Cs$_2$I$_6$Po (space group I4/m) by HSEsol => calculated direct band gap 2.517 eV
AgP2 (space group P21/c), -1% biaxial strain in the (100) plane by DSH => calculated direct band gap 1.285 eV
magnesium orthostannate (space group Imma) by optPBE-vdW => calculated direct band gap 1.873 eV
Cd$_3$MgTe$_4$ (space group P3m1), -1% uniaxial strain along [1-100] by RS-DDH => calculated direct band gap 1.887 eV
Bi$_4$ClI$_3$Te$_4$ (space group Cm) by r2SCAN+D4 => calculated direct band gap 1.451 eV
zinc molybdenum oxide (space group C2/c) by HSE06 => calculated direct band gap 4.538 eV; vs measured: ZnMoO4 (P2/c): optical gap 3.17 eV (at an unstated temperature, by optical absorption, on a powder of microcrystals)
Cu2ZnSnSe4 (space group I-42m), -2% biaxial strain in the (110) plane by HSE06 => calculated direct band gap 0.572 eV; vs measured: unstrained Cu2ZnSnSe4 (I-4): band gap 1.0 eV (direct)
S$_3$SeSn$_2$ (space group P$\bar{1}$), -0.8% biaxial strain in the (100) plane by PBE0 => calculated direct band gap 2.349 eV
germanium(II) sulfide (space group P3m1), +2% biaxial strain in the (0001) plane by r2SCAN+rVV10 => calculated direct band gap 1.681 eV; vs measured: unstrained GeS (Pnma): smallest direct gap 1.6 eV (single crystal, room-temperature absorption)
Al$_7$As$_5$PSb (space group R3m), on the lattice of Ga7PAs5Sb by r2SCAN => calculated direct band gap 1.252 eV
BaMgS$_2$ (space group Cmcm) by HSE03 => calculated direct band gap 3.217 eV
In$_2$SSe$_2$ (space group Imm2) by HSE06 => calculated direct band gap 1.861 eV
BrLuMoO$_4$ (space group P$\bar{1}$) by DD-RSH-CAM+SOC => calculated direct band gap 4.523 eV
CuBS2 (space group I-42d) by GW (G0W0@HSE06) => calculated direct band gap 2.796 eV; vs measured: optical gap 3.61 eV (at an unstated temperature, by diffuse reflectance, on a powder)
AsBGaN (space group P$\bar{6}$m2), -2% biaxial strain in the (0001) plane by HSE06+D3 => calculated direct band gap 0.627 eV, strain energy E$_s$ 23.96 meV atom⁻¹, average of the two in-plane principal stresses (tension taken as positive) -11.94 GPa
GeSi2 (space group P3m1), -1.2% uniaxial strain along [0001] by WC => calculated direct band gap 0.992 eV
chalcopyrite cadmium germanium diphosphide (space group I$\bar{4}$2d), -0.5% uniaxial strain along [001] by DD-RSH-CAM => calculated direct band gap 1.649 eV; vs measured: unstrained CdGeP2 (I-42d): band gap 1.8 eV
PbZn3S2Se2 (space group Pm) by MGGAC => calculated direct band gap 2.468 eV
CaGa2Se2Te2 (space group Cccm) by PBE0 => calculated direct band gap 2.622 eV
Mg$_3$Te$_4$Zn (space group P$\bar{4}$3m) by HSE06 => calculated direct band gap 2.760 eV
BaBr$_6$KRbSr (space group R3), on the lattice of RbKBaSrI6 by HSE06 => calculated direct band gap 5.210 eV
GeC (space group Iba2) by r2SCAN => calculated direct band gap 0.837 eV
S$_7$Se$_3$Sn$_3$Ti$_2$ (space group P3m1), +0.75% uniaxial strain along [11-20] by HSE06+D3(BJ) (remark: doubtful) => calculated direct band gap 0.887 eV, strain energy E$_s$ 0.597 meV atom⁻¹, σ$_{uniaxial}$ (tensile > 0) 1.177 GPa
molybdenum(VI) sulfide (space group Pnma) by HSE06 => calculated direct band gap 1.871 eV
AuCdNaS$_2$Se$_2$Si (space group P1) by HISS => calculated direct band gap 3.207 eV
IKO$_6$Sr$_2$ (space group R$\bar{3}$), +1.5% biaxial strain in the (11-20) plane, other dimensions held by optB86b-vdW => calculated direct band gap 3.100 eV
Al$_2$GaN$_3$ (space group C222) by DSH => calculated direct band gap 5.192 eV; vs measured: Al2GaN3 (alloy, P63mc): band gap 4.87 eV (film, optical transmittance and reflectance)
Sc2Ga3N5 (space group Imm2) by OFR2 => calculated direct band gap 2.571 eV
Cu$_2$I$_4$Zn (space group I$\bar{4}$2m), +1% uniaxial strain along [100] by DD-RSH-CAM => calculated direct band gap 4.169 eV; vs measured: Cu2I4Zn (I-42m): band gap 3.1 eV (film, optical absorption)
Rb3NaAuICl2 (space group Pm), +2.25% shear strain between [100] and [010] by r2SCAN => calculated direct band gap 3.623 eV
wolframite indium orthotantalate (space group P2/c), -1% uniaxial strain along [010] by HSE06 => calculated direct band gap 5.483 eV
Ba4CaTe5 (space group I4/mmm) by HSE06 => calculated direct band gap 2.272 eV